DFT results

CaSiF6 in #132 was studied in hybrid DFT (HSE06), where its calculated bandgap equals 9.99 eV. AlSi12C12NH in #164 was studied in hybrid DFT (HSE06), where its calculated bandgap equals 0.89 eV. Sn2Ge2Te2SeS in Pmc21 was studied in hybrid DFT (HSE06), where its calculated bandgap equals 0.70 eV. RbAg2VO4 in I-42m was studied in hybrid DFT (HSE06), where its calculated bandgap equals 2.76 eV. Within an optimally tuned hybrid, potassium sulfide (K2S) in #225 is found to have a calculated bandgap of 4.88 eV. GaTeBr in #156 was studied in hybrid DFT (HSE06), where its calculated bandgap equals 2.53 eV. Na2BaGeTe4 in #121 was studied in DFT (PBEsol), where its calculated bandgap equals 0.46 eV. Within hybrid DFT (HSE06), zinc titanium oxide (Zn2Ti5O12) in #186 is found to have a calculated bandgap of 2.80 eV. dimorphite (As4S3) was studied in G0W0 with spin-orbit coupling, where its calculated bandgap equals 3.25 eV. SiC in #164 was studied in hybrid DFT (HSE06), where its calculated bandgap equals 2.47 eV. Experimentally, SiC (phase not stated) has a band gap of 2.3 eV (298 K, one of two polymorphs). Within HSE06+D3, SbAsTe3 in #12 (remark: without spin-orbit coupling) is found to have a calculated bandgap of 0.15 eV. Within hybrid DFT (HSE06), lead cerium thorium oxide (PbCeTh2O8) in #123 is found to have a calculated bandgap of 0.49 eV. gahnite (ZnAl2O4) was studied in G0W0 with spin-orbit coupling, where its calculated bandgap equals 7.21 eV. Within hybrid DFT (HSE06), BaPbO2 in C2/c is found to have a calculated bandgap of 2.57 eV. Within r2SCAN+rVV10, oxammite ((NH4)2C2O4·H2O) is found to have a calculated bandgap of 3.76 eV. MgZn2O3 in Cmc21 was studied in hybrid DFT (HSE06), where its calculated bandgap equals 3.46 eV. Measurements on MgZn2O3 (alloy, P63mc) find a band gap of 3.99 eV (film, optical transmission). Within DFT (r2SCAN), rubidium oxide (Rb2O2) in #71 is found to have a calculated bandgap of 2.26 eV. Within hybrid DFT (HSE06), Zn2Be2SeS3 in #31 is found to have a calculated bandgap of 4.10 eV. GdSb17As6TeS35 in #1 was studied in r2SCAN+rVV10, where its calculated bandgap equals 1.25 eV. Mg2InVN4 in I-42m was studied in hybrid DFT (HSE06), where its calculated bandgap equals 2.56 eV. Within G0W0 with spin-orbit coupling, magnesium zirconium oxide (MgZrO3) in #148 is found to have a calculated bandgap of 7.03 eV. Within r2SCAN+rVV10, Cu4Nb4Mo3Se14 in R-3 is found to have a calculated bandgap of 0.34 eV. Within hybrid DFT (HSE06), BaSrSiO4 in P212121 is found to have a calculated bandgap of 6.63 eV. Within hybrid DFT (HSE06), barium strontium oxide (BaSr4O5) in #194 is found to have a calculated bandgap of 4.52 eV.